Pb2CuO2F2 (space group I4/mmm) / SevenNet-l3i5 (machine-learned potential) / volume 15.2 Å^3/atom
MgAgP (space group P4/nmm, tetragonal) / PET-MAD-S 1.6 (machine-learned potential) / volume 17.6 Å^3/atom
PtRh (space group Pmmn) / DFT (PBEsol) / volume 14.3 Å^3/atom
MgPbSn2Te4 (space group P2/m, monoclinic), biaxially strained by +1.5% in the (001) plane / PET-MAD-S 1.6 (machine-learned potential) / volume 32.2 Å^3/atom
Au4Zn3 (space group I4/mmm, tetragonal) / r2SCAN meta-GGA / volume 16.3 Å^3/atom
zinc aluminate spinel / MS-PBEl / volume 9.7 Å^3/atom [experiment: volume = 9.46 Å³/atom (diffraction)]
SC16 aluminum arsenide / r2SCAN meta-GGA / volume 21.2 Å^3/atom [experiment: AlAs (F-43m): volume = 22.67 Å³/atom (diffraction)]
MoW2N6 (space group C222, orthorhombic), P = 0.5 GPa / optB88-vdW / volume 20.9 Å^3/atom
Nb2C (diniobium carbide) (space group P42/mnm, tetragonal) / PET-OMat-S (machine-learned potential) / volume 14.5 Å^3/atom
CuSnSb (space group Pmn21, orthorhombic) / r2SCAN+rVV10 / volume 22.4 Å^3/atom
Mg2ScPd3 (space group P4/mmm) / WC / volume 16.3 Å^3/atom
TiPtAl5 (space group P4/mmm, tetragonal) / optB86b-vdW / volume 16.5 Å^3/atom
Pb3S2I2 (space group C2/m, monoclinic) / HSE06 hybrid DFT / volume 36.1 Å^3/atom
MgGeO3 (space group P21/m) / HSE06+D3 / volume 12.1 Å^3/atom [experiment: MgGeO3 (C2/c): volume = 10.88 Å³/atom (293 K, diffraction)]
AlPS4 (space group I222) / rev-vdW-DF2 / volume 24.1 Å^3/atom [experiment: AlPS4 (P222): volume = 23.99 Å³/atom (diffraction)]
YNiZnSi2 (space group I-4m2, tetragonal) / optB86b-vdW / volume 15.7 Å^3/atom